Simulation summary

Crystal; Space group; System; Method; Remark; Result; lab value
MnBiVO5; P1; Ag substituting for Mn, 1 in 4; DD-r2SCANH; -; "calculated maximum gap around the Fermi energy 2.759 eV; calculated highest occupied to lowest unoccupied eigenvalue gap 2.759 eV; total spin magnetic moment of the cell 4 Bohr magnetons; highest spin moment of any atom 4.392 Bohr magnetons"; undoped MnBiVO5 (P-1): band gap 1.8 eV (powder, diffuse reflectance)
Al7P4As3; C2; Se substituting for P (site 2 of 2), 1 in 8; GGA-PBEsol; doubtful: it relaxed to a cell whose proportions differ from the given one's by over 8%; "calculated maximum gap around the Fermi energy 1.380 eV; calculated highest occupied to lowest unoccupied eigenvalue gap 0.000 eV"; -
Mg2OS; Pmmn, orthorhombic; substitutional polonium on the sulfur site, 1 in 8; GGA-PBEsol; -; "calculated maximum gap around the Fermi energy 2.611 eV; calculated highest occupied to lowest unoccupied eigenvalue gap 2.611 eV"; -
O3PRb; P2_1/c, monoclinic; -; HSE; -; "calculated maximum gap around the Fermi energy 6.996 eV; calculated highest occupied to lowest unoccupied eigenvalue gap 6.996 eV"; -
IrO4Rb3; I4/mmm, tetragonal; substitutional rhodium on the iridium site, 1 in 4; HSEsol; doubtful; calculated maximum gap around the Fermi energy 1.048 eV; -
Ba2MgO6Se; Fm-3m, cubic; -; HSE; doubtful; calculated maximum gap around the Fermi energy 2.647 eV; -
PbSnSSe; P2/m; -; LDA; doubtful: the k-points may have missed a band edge, or a crossing of bands; "calculated maximum gap around the Fermi energy 0.324 eV; calculated highest occupied to lowest unoccupied eigenvalue gap 0.324 eV"; -
Ba2O2RuSe2; C2/m, monoclinic; -; AM05; -; "calculated maximum gap around the Fermi energy 0.504 eV; calculated highest occupied to lowest unoccupied eigenvalue gap 0.504 eV"; -
double perovskite CoNbO6Sr2; Fm-3m, cubic; substitutional sulfur on the oxygen site, 1 in 24; HSE; -; "calculated maximum gap around the Fermi energy 2.753 eV; calculated highest occupied to lowest unoccupied eigenvalue gap 2.753 eV"; -
Mg3BN3; P4/mmm; Be substituting for B, 1 in 8; HSE; -; "calculated maximum gap around the Fermi energy 1.345 eV; calculated highest occupied to lowest unoccupied eigenvalue gap 0.000 eV; total spin magnetic moment of the cell 1 Bohr magnetons; highest spin moment of any atom 0.130 Bohr magnetons"; -
MnO5SiZn; P-1, triclinic; neutral oxygen vacancy (site 5 of 5), 32-atom cell; DD-r2SCANH; "not the ground state; doubtful"; calculated maximum gap around the Fermi energy 2.271 eV; -
Cs4HgP2; R-3m; neutral P-on-Hg antisite, 28-atom cell; HSE; -; "calculated maximum gap around the Fermi energy 0.859 eV; calculated highest occupied to lowest unoccupied eigenvalue gap 0.859 eV; total spin magnetic moment of the cell 1 Bohr magnetons; highest spin moment of any atom 0.179 Bohr magnetons"; -
SeTeZn2; P3m1, trigonal; neutral tellurium antisite on the zinc site (next to 3 Se and 1 Te), 36-atom cell; MGGAC; -; "calculated maximum gap around the Fermi energy 1.160 eV; calculated highest occupied to lowest unoccupied eigenvalue gap 1.160 eV"; undoped ZnSe0.5Te0.5 (alloy, F-43m): band gap 2.12 eV
tetragonal Mg2O4Ti; -; substitutional gallium on the titanium site, 1 in 4; HSE; -; "calculated maximum gap around the Fermi energy 3.855 eV; calculated highest occupied to lowest unoccupied eigenvalue gap 0.382 eV; total spin magnetic moment of the cell 1 Bohr magnetons; highest spin moment of any atom 0.375 Bohr magnetons"; -
GeO4Sr2; I4/mmm, tetragonal; neutral oxygen vacancy (next to 2 Ge), 35-atom cell; HSE; -; "calculated maximum gap around the Fermi energy 2.936 eV; calculated highest occupied to lowest unoccupied eigenvalue gap 2.936 eV"; -
Cs2AuSb; Cmcm; neutral Sb-on-Au antisite, 32-atom cell; HSE; -; "calculated maximum gap around the Fermi energy 1.187 eV; calculated highest occupied to lowest unoccupied eigenvalue gap 1.187 eV"; -
orthorhombic CaGeO3 perovskite; -; substitutional zinc on the germanium site, 1 in 8; HSE; -; "calculated maximum gap around the Fermi energy 3.361 eV; calculated highest occupied to lowest unoccupied eigenvalue gap 0.440 eV; total spin magnetic moment of the cell 2 Bohr magnetons; highest spin moment of any atom 0.229 Bohr magnetons"; -
C3GaNSi3; Pm, monoclinic; substitutional germanium on the carbon site (site 2 of 3), 1 in 12; GGA-PBEsol; -; "calculated maximum gap around the Fermi energy 1.991 eV; calculated highest occupied to lowest unoccupied eigenvalue gap 1.991 eV"; -
MgSnZn2O4; Cm; -; DSH; -; "calculated maximum gap around the Fermi energy 2.675 eV; calculated highest occupied to lowest unoccupied eigenvalue gap 2.675 eV"; -
Mg5Ni3O8; R-3m, rhombohedral; neutral oxygen vacancy (next to 3 Mg and 3 Ni), 32-atom cell; BEEF-vdW; -; "calculated maximum gap around the Fermi energy 0.740 eV; calculated highest occupied to lowest unoccupied eigenvalue gap 0.000 eV"; -
Y2ZnMnO6; C2/m; neutral Zn vacancy, 40-atom cell; r2SCAN+rVV10; -; "calculated maximum gap around the Fermi energy 2.415 eV; calculated highest occupied to lowest unoccupied eigenvalue gap 0.000 eV"; -
K2O5S2; P2_1/m, monoclinic; substitutional nitrogen on the oxygen site (site 1 of 3), 1 in 20; HSE; -; "calculated maximum gap around the Fermi energy 2.421 eV; calculated highest occupied to lowest unoccupied eigenvalue gap 1.918 eV; total spin magnetic moment of the cell 1 Bohr magnetons; highest spin moment of any atom 0.129 Bohr magnetons"; -
CdMgS2; P3m1, trigonal; -; revM06; -; "calculated maximum gap around the Fermi energy 4.272 eV; calculated highest occupied to lowest unoccupied eigenvalue gap 4.272 eV"; -
Cr3Mn3O8; C2/m; -; r2SCAN+rVV10; not the ground state; "calculated maximum gap around the Fermi energy 0.363 eV; calculated highest occupied to lowest unoccupied eigenvalue gap 0.363 eV"; -
ReOCl4; I4; -; HSE; -; "calculated maximum gap around the Fermi energy 1.739 eV; calculated highest occupied to lowest unoccupied eigenvalue gap 1.739 eV; highest spin moment of any atom 0.409 Bohr magnetons"; -
CdC4N2H4Cl2; C2/m; Br substituting for Cl, 1 in 4; r²SCAN; -; "calculated maximum gap around the Fermi energy 2.740 eV; calculated highest occupied to lowest unoccupied eigenvalue gap 2.740 eV"; -
CrI3; P-31m, trigonal; neutral hydrogen interstitial defect, 24-atom cell; r2SCAN0; doubtful; "calculated maximum gap around the Fermi energy 0.875 eV; calculated highest occupied to lowest unoccupied eigenvalue gap 0.875 eV"; undoped CrI3 (C2/m): optical gap 1.14 eV (single crystal, 300 K, transmittance and reflectance)
tetragonal SiS2; I-42d; -; r2SCAN0; -; "calculated maximum gap around the Fermi energy 5.132 eV; calculated highest occupied to lowest unoccupied eigenvalue gap 5.132 eV"; -
Ba6Ni5O15; R32, rhombohedral; substitutional silver on the nickel site (site 2 of 3), 1 in 5; r²SCAN; doubtful: the cell's symmetry or starting geometry may have kept it from a lower structure; "calculated maximum gap around the Fermi energy 0.815 eV; calculated highest occupied to lowest unoccupied eigenvalue gap 0.000 eV"; -
SSe3Sr4; P2/c, monoclinic; substitutional chlorine on the selenium site (site 3 of 3), 1 in 12; HSE; -; "calculated maximum gap around the Fermi energy 3.091 eV; calculated highest occupied to lowest unoccupied eigenvalue gap 0.000 eV"; -
GeS7Sb4; P2_1/m, monoclinic; substitutional lead on the germanium site, 1 in 4; rVV10; -; "calculated maximum gap around the Fermi energy 0.943 eV; calculated highest occupied to lowest unoccupied eigenvalue gap 0.943 eV"; -
WMo3Se7Te; Pm; -; LDA; -; "calculated maximum gap around the Fermi energy 0.776 eV; calculated highest occupied to lowest unoccupied eigenvalue gap 0.776 eV"; -